First-principles data

[PBEsol] Rb3Bi2 (C2/c): volume = 44.9 Å^3/atom
[GFN1-xTB (tight binding)] wurtzite GaN (P63mc), +4.5% biaxial strain in the (0001) plane: ΔE vs. the undeformed cell = 31.77 meV/atom, average in-plane stress (σ_xx + σ_yy)/2 (tensile > 0) = 8.030 GPa
[PET-MAD-S 1.6+D3(BJ) (machine-learned potential)] Cs4ZrSnI12 (R-3m), (11-20) in-plane biaxial strain of +2.25%: volume = 44.4 Å^3/atom
[RPBE] B2 rubidium iodide: calculated band-gap energy = 3.37 eV [observed: RbI (rocksalt, Fm-3m): band gap = 6.1 eV]
[MACE-MPA-0 (machine-learned potential)] CsCl-type iron rhodium: Voigt–Reuss–Hill shear modulus = 59.69 GPa, Young's modulus E in the Hill approximation = 162.8 GPa, C11 = 229.7 GPa, C12 = 182.6 GPa, C44 = 109.2 GPa, Poisson's ratio (Voigt–Reuss–Hill average) = 0.363 [observed: Young's modulus = 170 GPa (measured Young's modulus)]
[PBE] HfMoS5 (I4mm), under an applied pressure of 1 GPa: (V − V_0)/V_0 = -1.937 %
[PET-OMAD-S (machine-learned potential)] Ge2PBr, nanosheet, +2% in-plane biaxial strain: lowest optical-branch frequency at the BZ center (negative for an imaginary mode) = 36.66 cm^-1
[r²SCAN+D3(BJ)] W4SSe6Te (Cm): volume = 20.8 Å^3/atom
[r2SCAN] K2WCl6 (Fm-3m), -1% biaxial strain in the (001) plane: mass density = 3.408 g/cm³, mean distance to the closest neighbouring atom = 2.601 Å, shortest center-to-vertex distance in the Cl coordination polyhedron = 2.364 Å, maximum first-shell Cl–neighbour separation r_max = 2.374 Å, lattice strain perpendicular to the (001) planes = 1.125 %
[PBEsol] CdZnTe2 (P3m1): ΔE_f = -0.37 eV per atom
[LDA] ZrWO5 (I4mm) (remark: doubtful): electron effective mass m* = 0.40 m0
[LDA] SnPb2S3 (I4/mmm), +1.5% [001] uniaxial strain, lateral dimensions fixed: ΔE vs. the undeformed cell = 2.635 meV/atom, σ_uniaxial (tensile > 0) = 2.252 GPa
[PBE+D4] GaAlAs2 (P3m1), under an applied pressure of 1.5 GPa: electron effective mass m* = 0.06 m0
[PBE] YV4Si2 (P42/mnm): calculated E_g sampled on the k-grid (possibly larger than the full-zone gap, set to 0 when less than 0.1 eV) = 0.00 eV
[PBE] MoNi2Al (Fm-3m): calculated band-gap energy = 0.00 eV
[PBE] bromargyrite (silver bromide), under an applied pressure of 1.5 GPa: calculated minimum vertical band gap = 2.552 eV [observed: AgBr (phase not stated) at ambient pressure: smallest direct gap = 4.44 eV (4.2 K, exciton peak plus binding energy, optical absorption)]